Computed values

According to vdW-DF-cx, ordered GaTe0.25Se0.75 (space group #156) (+2.4% uniaxial strain along [11-20]) has a calculated smallest direct gap of 0.285 eV.
At the DFT-PBE level, ordered Ga0.75Al0.25As (space group #38) (-1.5% uniaxial strain along [001]) shows a mean electron effective mass of 0.03 electron masses.
At the DFT-PBE level, cesium lead chloride (CsPbCl3) (space group #62) (on the lattice of CsPbBr3) shows a mean distance to the nearest neighbour of 3.048 Å and a mean distance from the Cl site to its first shell of neighbours of 2.985 Å.
At the DFT-PBEsol level, cadmium fluoride (CdF2) (space group #180) shows a hole mass (harmonic mean over directions) of 1.986 m_e.
At the DFT-PBEsol level, ScBN2 (space group P4/mmm) shows a volume of 9 Å³ per atom.
At the DFT-PBEsol level, TaInSe2 (space group #187) (+3% shear strain between [0001] and [1-100]) shows a calculated band gap of 0.0 eV.
At the DFT-PBEsol level, hcp hafnium shows a density of states within about 0.2 eV of the Fermi level of 0.795 states/eV per atom and a mean Fermi velocity of 3.969 10⁵ m/s.
At the RPBE level, Y2MnIrPb2 (space group #115) shows a formation energy of -0.3 eV per atom.
At the PET-OMat-S (machine-learned potential) level, Mg3Zn2Cd3S8 (space group #6) shows a formation energy of -1.0 eV per atom.
According to vdW-DF, tungsten disulfide (WS2) (space group #205) (at 3 GPa) has a volume of 18 Å³ per atom. Experimentally, WS2 (R3m) at ambient pressure has a volume of 17.74 Å³/atom (diffraction).
At the CHGNet 0.3.0 (machine-learned potential) level, MgZn2O3 (space group #156) (-3% biaxial strain in the (0001) plane) (remark: without LO-TO splitting) shows a highest zone-center phonon frequency of 576 cm⁻¹.
At the PET-OMat-S (machine-learned potential) level, hafnium silicate (HfSiO4) (space group #216) shows a volume of 23 Å³ per atom. Measurements on HfSiO4 (I41/amd) find a volume of 10.73 Å³/atom (diffraction).
According to DFT-PBEsol, La2Ti2O5Se (space group #123) has a formation energy of -2.9 eV per atom.
According to DFT-PBEsol, Ca2GaSb (space group #38) has a density of states within about 0.2 eV of the Fermi level of 0.655 states/eV per atom and a mean Fermi velocity of 3.464 10⁵ m/s.
At the DFT-PBEsol level, SnSi2 (space group #119) (-0.8% biaxial strain in the (110) plane) (remark: doubtful: the gap is so narrow that the bands may be crossed or inverted) shows a calculated smallest direct gap of 0.168 eV.
According to DFT-PBE, Pb4Sn2S4TeSe (space group Amm2) has a longest distance from Se to its first shell of neighbours of 3.109 Å.
According to DFT (LDA), Ag3Bi (space group #25) has a calculated band gap of 0.0 eV.
According to PBE0@PBE, CsReN2F2 (space group #15) (+2% uniaxial strain along [100]) has a calculated smallest direct gap of 2.661 eV.
At the MACE-MPA-0 (machine-learned potential) level, Li2IrFeO4 (space group #166) shows an elastic constant C11 of 143.5 GPa, an elastic constant C12 of 83.11 GPa, an elastic constant C13 of 57.88 GPa, an elastic constant C33 of 148.2 GPa and an elastic constant C44 of -8.09 GPa.
At the DFT (LDA) level, WReSe4 (space group #187) (at 1 GPa) shows a calculated band gap of 0.0 eV.
At the DFT (r2SCAN) level, Fe3SO6 (space group #146) (at 10 GPa) shows a net magnetic moment of 0.4 μB per atom.
At the DFT-PBEsol level, RuCoPtIr (space group #99) shows a volume of 13 Å³ per atom.
At the DFT-PBE level, pyrite-type tin dioxide (space group #205) shows a mean electron effective mass of 0.12 electron masses. Experiment gives SnO2 (P42/mnm) an electron mass of 0.3 m_e (density-of-states).
At the DFT-PBE level, greenockite (cadmium sulphide) (+2% biaxial strain in the (0001) plane, other dimensions held) shows an energy relative to the unstrained cell of 7.495 meV/atom and a mean in-plane stress, positive in tension of 2.275 GPa.